CsFeF₄ (Pbcm) by PBEsol+U (remark: not the ground state) -> maximum atom-resolved spin moment 4.521 Bohr magnetons
GaAl₂N₃ (P31m), neutral Al vacancy (site 2 of 2), 36-atom supercell by r²SCAN -> maximum atom-resolved spin moment 0.487 Bohr magnetons
RbAmCO₅ (P6₃/mmc) by EV93 -> maximum atom-resolved spin moment 4.388 Bohr magnetons
CeNiBi (F-43m) by HSE06 -> maximum atom-resolved spin moment 0.991 Bohr magnetons
MoZnInF₆(112̄0) (P312), film thickness 8.2 Å by LDA -> maximum atom-resolved spin moment 2.528 Bohr magnetons
TiNbNi2Zn2, (10-10) film, about 15 Å thick, with Co for the outermost Ni by PBEsol (remark: doubtful) -> maximum atom-resolved spin moment 0.274 Bohr magnetons
H3Fe2O3Cl (R-3m) by r²SCAN -> maximum atom-resolved spin moment 3.598 Bohr magnetons
monoclinic FeAsO₄ by OFR2 (remark: not the ground state) -> maximum atom-resolved spin moment 3.988 Bohr magnetons; vs measured: ordered moment 4.01 μB (for Fe, 4.2 K, time-of-flight neutron powder diffraction)
CrSi2 (Fddd), (010) surface, 9.5 Å film by LAK (remark: doubtful) -> maximum atom-resolved spin moment 2.105 Bohr magnetons
Ba3SrTa2O9 (P-3m1), C substituting for O (6-fold site), 11.1% C by LDA (remark: doubtful: differences from other cells or methods may come from unequal k-meshes, smearings or other settings) -> maximum atom-resolved spin moment 0.711 Bohr magnetons
CoOsF₆ (R3̄), substitutional Au on the Co site, sublattice concentration 1/4 by r²SCAN -> maximum atom-resolved spin moment 2.720 Bohr magnetons
MnZnCr₄S₈ (I4̄m2) by LDA -> maximum atom-resolved spin moment 4.384 Bohr magnetons
BaVAs₂O₈(100) (C2/m), film thickness 8.2 Å by PBEsol -> maximum atom-resolved spin moment 0.220 Bohr magnetons
CrTeBr (P1̄) by HSE06 -> maximum atom-resolved spin moment 3.432 Bohr magnetons
YbFe₂Ge₂ (I4/mmm) by HSE06 (remark: doubtful: the result may owe much to the strain of another method's geometry) -> maximum atom-resolved spin moment 2.688 Bohr magnetons
MgMnTeO6 (P312) by LDA (remark: not the ground state) -> maximum atom-resolved spin moment 2.582 Bohr magnetons
hexagonal beta-CuCNS, substitutional Sn on the S site, sublattice concentration 1/8 by LDA -> maximum atom-resolved spin moment 0.005 Bohr magnetons
NdZnAsO (P4/nmm), (100) surface, 4.0 Å film by PBEsol (remark: doubtful: the result may have an error that comes from the set-up or the analysis) -> maximum atom-resolved spin moment 2.891 Bohr magnetons
CoPtF₆ (R3̄) by PBEsol+U -> maximum atom-resolved spin moment 2.765 Bohr magnetons
Li₂CrO₂F (P3̄m1) by LDA+U (remark: not the ground state) -> maximum atom-resolved spin moment 2.880 Bohr magnetons
Mg₄VO₅(001) (I4/m), film thickness 4.2 Å by PBEsol (remark: not the ground state) -> maximum atom-resolved spin moment 2.208 Bohr magnetons
EuMoO₄(001) (I4₁/a), film thickness 8.6 Å by PBEsol -> maximum atom-resolved spin moment 6.587 Bohr magnetons
CrCu₈(100) (I4/mmm), film thickness 7.6 Å by r2SCAN+rVV10 (remark: doubtful: the result may have an error that comes from the set-up or the analysis) -> maximum atom-resolved spin moment 3.495 Bohr magnetons
Mn2Sb2O7 (Fd-3m) by rMS-RPBEl (remark: not the ground state) -> maximum atom-resolved spin moment 4.608 Bohr magnetons